With HSE06, we obtain for Ba2IrRhSb2F2 (space group P-4m2) (remark: doubtful: it includes the strain energy of another functional's geometry) a formation energy of -1.99 eV atom⁻¹. With r2SCAN-L, we obtain for In₃Se₄ (space group #166) (remark: doubtful: it includes the strain energy of another functional's geometry) a formation energy of -0.61 eV atom⁻¹. Calculations on Hf3AlP (space group Cmcm) with r2SCAN yield a formation energy of -0.71 eV atom⁻¹. Calculations on CoGa₅Sc (space group #123) with PET-OMat-S (machine-learned potential) yield a formation energy of -0.43 eV atom⁻¹. With PBEsol, we obtain for STe₂Zn₃ (space group #1) a formation energy of -0.36 eV atom⁻¹. Calculations on C6H8As2O4S (space group P21/m) with r2SCAN+D4 yield a formation energy of -0.26 eV atom⁻¹. With r2SCAN+D3(BJ), we obtain for MnPtO4 (space group C2/m) a formation energy of -1.24 eV atom⁻¹. Calculations on BrCdCl₂K (space group #123) with PET-OMAD-S+D3(BJ) (machine-learned potential) yield a formation energy of -1.47 eV atom⁻¹. Calculations on AgLiZnGeTe4 (space group I-4) with PET-OMAD-S (machine-learned potential) yield a formation energy of -0.27 eV atom⁻¹. Calculations on LiO₂Ta (space group #160) with LDA yield a formation energy of -2.70 eV atom⁻¹. With PBEsol, we obtain for CdHgZn2Se4 (space group Pm) a formation energy of -0.51 eV atom⁻¹. When TiAg (P4/nmm) is measured, the formation enthalpy is -3.199 kJ/mol (powder, direct synthesis calorimetry). Calculations on TiAg (space group I41/amd) with PET-OMat-S (machine-learned potential) yield a formation energy of 0.11 eV atom⁻¹.